First-principles data

DFT-HSE06 run on ilmenite-type zinc metagermanate finished: computed min. direct gap = 4.61 eV
DFT-HSE06 run on ZnIn2GeN4 [I-42m] finished: computed min. direct gap = 1.56 eV, computed E_g (with SOC) = 1.55 eV
DFT-HSE06 run on AgAlO2 [Pna21] finished: computed min. direct gap = 2.64 eV, computed E_g (with SOC) = 2.35 eV; vs experiment: band gap = 2.8 eV (powder)
DFT-HSE06 run on NaSn(HPO4)F [Pnma] finished: computed min. direct gap = 4.96 eV
DFT-HSE06 run on TiV2O4 [Cmmm] finished: computed min. direct gap = 1.66 eV, ρ_calc = 4.61 g cm⁻³, energy relative to competing phases = 49 meV per atom
DFT-HSE06 run on Ca4Nb2O9 [P2_1/c] finished: computed min. direct gap = 5.07 eV, computed E_g (with SOC) = 5.03 eV, ρ_calc = 4.25 g cm⁻³, energy relative to competing phases = -37 meV per atom
DFT-HSE06 run on Sr2CaF6 [P-3m1] finished: computed min. direct gap = 9.18 eV
DFT-HSE06 run on NaCaMgAlSi4O12 [C2] finished: computed min. direct gap = 7.23 eV